Computed values

At the r²SCAN level, L10 AuCu shows a unit-cell parameter a of 2.858 angstrom, a c of 3.557 angstrom, a crystallographic density D_x of 14.89 g/cm^3, a mean nearest-neighbour (NN) spacing of 2.692 angstrom, a shortest Au nearest-neighbour distance of 2.692 angstrom and a maximum first-shell Au–neighbour separation r_max of 2.858 angstrom. Experimentally, it has a = 2.8, c = 3.67 Å (diffraction). Experimentally, AuCu (tetra-auricupride, P4/mmm) has a density of 15.03 g/cm³. According to r2SCAN+D3(BJ), Nb₂MoWS₆Se₂ [P1, #1] (-2% (001) biaxial strain) has a unit-cell parameter a of 6.281 angstrom, a unit-cell parameter b of 6.451 angstrom, a c of 6.582 angstrom, a crystallographic density D_x of 6.099 g/cm^3, a mean nearest-neighbour (NN) spacing of 2.431 angstrom and a shortest Nb nearest-neighbour distance of 2.429 angstrom. At the r²SCAN level, Sc₂TiZnN [P4/mmm, #123] (-1.5% uniaxial strain parallel to [001]) shows a unit-cell parameter a of 4.382 angstrom, a c of 4.079 angstrom, a crystallographic density D_x of 4.605 g/cm^3, a mean nearest-neighbour (NN) spacing of 2.291 angstrom, a shortest Ti nearest-neighbour distance of 2.039 angstrom and a maximum first-shell Ti–neighbour separation r_max of 2.039 angstrom. At the r²SCAN level, AlGaN2 [P-3m1] shows a unit-cell parameter a of 2.920 angstrom, a c of 14.33 angstrom, a crystallographic density D_x of 5.871 g/cm^3 and a mean nearest-neighbour (NN) spacing of 2.059 angstrom. At the r²SCAN level, Ta2AlC [P63/mmc] (at 15 GPa) shows a unit-cell parameter a of 3.012 angstrom, a c of 13.63 angstrom, a crystallographic density D_x of 12.43 g/cm^3 and a mean nearest-neighbour (NN) spacing of 2.301 angstrom. In the lab, Ta2AlC (MAX phase, P63/mmc) at ambient pressure shows a = 3.07, c = 13.8 Å. In the lab, Ta2AlC (P63/mmc) at ambient pressure shows a density of 11.82 g/cm³ (theoretical density from lattice parameters). At the r²SCAN level, BaIr₂BAs [I4mm, #107] shows a unit-cell parameter a of 4.001 angstrom, a c of 12.15 angstrom, a crystallographic density D_x of 10.37 g/cm^3, a mean nearest-neighbour (NN) spacing of 2.441 angstrom, a shortest As nearest-neighbour distance of 2.454 angstrom and a maximum first-shell As–neighbour separation r_max of 2.454 angstrom. At the PBEsol level, K₂ScRuO₆ [Fm-3m, #225] shows a unit-cell parameter a of 7.921 angstrom, a crystallographic density D_x of 4.279 g/cm^3 and a mean nearest-neighbour (NN) spacing of 2.083 angstrom. According to r²SCAN, HfFe₅B₂ [Immm, #71] has a unit-cell parameter a of 3.183 angstrom, a unit-cell parameter b of 6.571 angstrom, a c of 8.431 angstrom, a crystallographic density D_x of 9.027 g/cm^3 and a mean nearest-neighbour (NN) spacing of 2.218 angstrom. According to HSE06, Rb₂ZrI₃Br₃ [R-3m, #166] (at 3 gigapascals) has a unit-cell parameter a of 7.616 angstrom, a c of 36.95 angstrom, a crystallographic density D_x of 4.737 g/cm^3, a mean nearest-neighbour (NN) spacing of 2.914 angstrom, a shortest Rb nearest-neighbour distance of 3.621 angstrom and a maximum first-shell Rb–neighbour separation r_max of 4.609 angstrom. According to PBEsol, Ni₂CuSe₆ [C2/m, #12] (-2% uniaxial strain parallel to [010]) has a unit-cell parameter a of 11.06 angstrom, a unit-cell parameter b of 3.496 angstrom, a c of 8.076 angstrom, a crystallographic density D_x of 6.980 g/cm^3, a mean nearest-neighbour (NN) spacing of 2.376 angstrom and a shortest Cu nearest-neighbour distance of 2.430 angstrom. According to r²SCAN, Sc8ZrN6 [R-3] (at 4.5 GPa) has a unit-cell parameter a of 5.524 angstrom, a c of 23.46 angstrom, a crystallographic density D_x of 4.298 g/cm^3, a mean nearest-neighbour (NN) spacing of 2.179 angstrom, a shortest Zr nearest-neighbour distance of 2.278 angstrom and a maximum first-shell Zr–neighbour separation r_max of 2.278 angstrom. At the r²SCAN level, TiMoSi6C8 [R3m] (at 20 GPa) shows a unit-cell parameter a of 3.027 angstrom, a c of 61.40 angstrom, a crystallographic density D_x of 4.176 g/cm^3, a mean nearest-neighbour (NN) spacing of 1.857 angstrom, a shortest Ti nearest-neighbour distance of 1.934 angstrom and a maximum first-shell Ti–neighbour separation r_max of 2.040 angstrom. According to r²SCAN, AlBiS [Cmc2₁, #36] has a unit-cell parameter a of 3.452 angstrom, a unit-cell parameter b of 15.42 angstrom, a c of 6.231 angstrom, a crystallographic density D_x of 5.367 g/cm^3, a mean nearest-neighbour (NN) spacing of 2.434 angstrom and a shortest Al nearest-neighbour distance of 2.277 angstrom. At the PBEsol level, Zr₄FeN₂ [Cmcm, #63] (nonmagnetic calculation) shows a unit-cell parameter a of 3.243 angstrom, a unit-cell parameter b of 10.90 angstrom, a c of 11.55 angstrom, a crystallographic density D_x of 7.301 g/cm^3 and a mean nearest-neighbour (NN) spacing of 2.293 angstrom. According to PBEsol, TaVO₅ [Pmc2₁, #26] (+3% (001) biaxial strain) has a unit-cell parameter a of 3.497 angstrom, a unit-cell parameter b of 12.01 angstrom, a c of 5.381 angstrom, a crystallographic density D_x of 4.582 g/cm^3, a mean nearest-neighbour (NN) spacing of 1.776 angstrom and a shortest Ta nearest-neighbour distance of 1.826 angstrom. At the PBEsol level, CoGaGe [P4/nmm, #129] (+1.2% (001) biaxial strain) shows a unit-cell parameter a of 3.967 angstrom, a c of 5.420 angstrom, a crystallographic density D_x of 7.837 g/cm^3, a mean nearest-neighbour (NN) spacing of 2.455 angstrom, a shortest Ge nearest-neighbour distance of 2.443 angstrom and a maximum first-shell Ge–neighbour separation r_max of 2.941 angstrom. According to rVV10, C₁₀H₁₈Br₂N₄Te₂Sn [P-1, #2] has a unit-cell parameter a of 7.041 angstrom, a unit-cell parameter b of 7.683 angstrom, a c of 8.777 angstrom, a crystallographic density D_x of 2.671 g/cm^3 and a mean nearest-neighbour (NN) spacing of 1.249 angstrom. At the r²SCAN level, Y4In2O [P21/m] (+2% biaxial strain in the (001) plane) shows a unit-cell parameter a of 6.491 angstrom, a unit-cell parameter b of 6.995 angstrom, a c of 9.033 angstrom, a crystallographic density D_x of 5.275 g/cm^3, a mean nearest-neighbour (NN) spacing of 2.477 angstrom and a shortest Y nearest-neighbour distance of 2.197 angstrom. At the r²SCAN level, Ta₂B [I4/mcm, #140] (+4.5% (001) biaxial strain) shows a unit-cell parameter a of 6.051 angstrom, a c of 4.743 angstrom, a crystallographic density D_x of 14.26 g/cm^3, a mean nearest-neighbour (NN) spacing of 2.489 angstrom, a shortest B nearest-neighbour distance of 2.372 angstrom and a maximum first-shell B–neighbour separation r_max of 2.548 angstrom. In experiments on unstrained Ta2B (C16, tetragonal, I4/mcm), the density is 15.18 g/cm³ (calculated from the unit cell). In experiments on unstrained Ta2B (tetragonal, I4/mcm), a = 5.778 Å. At the r²SCAN level, MnFe3Co3Pt [Pmm2] (+1.6% biaxial strain in the (010) plane) shows a unit-cell parameter a of 2.902 angstrom, a unit-cell parameter b of 4.124 angstrom, a c of 8.390 angstrom, a crystallographic density D_x of 9.829 g/cm^3, a mean nearest-neighbour (NN) spacing of 2.486 angstrom and a shortest Co nearest-neighbour distance of 2.397 angstrom. At the PBEsol level, MgPbSSe [R3m, #160] (+1.2% uniaxial strain parallel to [0001]) shows a unit-cell parameter a of 3.968 angstrom, a c of 20.23 angstrom, a crystallographic density D_x of 6.185 g/cm^3, a mean nearest-neighbour (NN) spacing of 2.763 angstrom, a shortest Pb nearest-neighbour distance of 2.987 angstrom and a maximum first-shell Pb–neighbour separation r_max of 3.000 angstrom. At the r²SCAN level, MgLa₃O [Pm-3m, #221] shows a unit-cell parameter a of 5.123 angstrom, a crystallographic density D_x of 5.645 g/cm^3, a mean nearest-neighbour (NN) spacing of 2.774 angstrom, a shortest O nearest-neighbour distance of 2.561 angstrom and a maximum first-shell O–neighbour separation r_max of 2.561 angstrom. According to r²SCAN, LaYAg₃Zn [Cm, #8] has a unit-cell parameter a of 10.77 angstrom, a unit-cell parameter b of 4.660 angstrom, a c of 7.180 angstrom, a crystallographic density D_x of 7.580 g/cm^3, a mean nearest-neighbour (NN) spacing of 2.835 angstrom and a conventional unit-cell parameter β of 131.4 degrees. According to HSE06, InAlAs2 [P3m1] (-2% biaxial strain in the (11-20) plane) has a unit-cell parameter a of 4.105 angstrom, a c of 6.702 angstrom, a crystallographic density D_x of 4.868 g/cm^3, a mean nearest-neighbour (NN) spacing of 2.476 angstrom, a shortest As nearest-neighbour distance of 2.428 angstrom and a maximum first-shell As–neighbour separation r_max of 2.610 angstrom.